formula  space group  case  theory  remark  result  observed
rhombohedral Bi2Se3  R-3m  sheet, 2 layers  rev-vdW-DF2  -  ionization energy 5.82 eV  -
carbon dioxide  Ima2  P dopant on an O site (site 2 of 3), doped with 12.5% phosphorus  r2SCAN meta-GGA  -  cell spin magnetic moment 1 μ_B; maximum local spin moment 0.365 μ_B  -
LaBi3Al4O12  Im-3m  -  r2SCAN meta-GGA  -  D_calc 8.299 g/cm³; mean nearest-neighbour distance 2.038 Å; lattice constant a 7.527 Å; La–neighbour distance averaged over the 12 closest atoms 2.662 Å; Bi–neighbour distance averaged over the 12 closest atoms 2.661 Å  -
PtPdGeSi  P2_1/m  Ga dopant on a Ge site, site fraction 1/8  PET-MAD-S 1.6 (machine-learned potential)  -  substitution energy -0.69 eV  -
beta-silver(I) telluride  P2_1/c  -  GGA-PBEsol  -  cell volume per atom 21.8 Å³ per atom  volume 22.56 Å³/atom (297 K, diffraction)
(110)-oriented B2 iron monoaluminide surface  -  10.2 Å thick film  GGA-PBE  -  density of states N(E) averaged over approximately EF ± 0.2 eV 1.025 states/eV per atom; spin polarisation of the electronic states near the Fermi level -51.38 %; maximum local spin moment 1.968 μ_B  -
Mg3CuCl8  P2/m  -  PBE+D3(BJ)  -  total magnetic moment per atom 0.08 μB/atom  -
AgBiMo2O8  I-4  -  r2SCAN meta-GGA  doubtful  mh* (harmonic average over directions) 5.834 mₑ  -